Calculated properties

Ag5In3Sb4 (Pmm2) | WC | electronic density of states near the Fermi level (within about 0.4 eV) 0.380 states/eV per atom
Pt3NiSiGe3 (Pm) | r²SCAN | volume 15.3 A^3/atom
Ca1 Cu1 O1 S1 (Cmcm, no. 63) | MACE-MPA-0 (machine-learned potential) (remark: doubtful: it relaxed to a cell whose proportions differ from the given one's by over 8%) | Hill shear modulus 26.33 GPa | polycrystalline Young's modulus (Hill) 71.36 GPa | Poisson's ratio νH in the Hill approximation 0.355 | polycrystalline longitudinal elastic wave velocity vl 5.402 km/s | isotropic aggregate VS 2.560 km/s | θD from the mean sound velocity 342.6 K
WMoN2 (C2/c) | GGA-PBE (remark: doubtful: the cells may differ in a second way, such as a distortion that only some of them made, so their differences needn't come from the stated change) | volume 10.1 A^3/atom
BaCaSi4 (P2/m) | WC | E_f -0.45 eV per atom
Cl2 N2 Sn1 Zr1, free-standing 2D crystal, biaxially strained in plane by +1% | GGA-PBEsol | conduction band minimum below the vacuum level 5.71 eV
Br3 Sb1 (C2/m, no. 12) | GW (G0W0@PBEsol) | calculated direct band gap 3.218 eV
4H-SiC | GGA-PBEsol | volume 10.4 A^3/atom; vs experimental value: SiC (R3m): volume 10.35 Å³/atom (diffraction)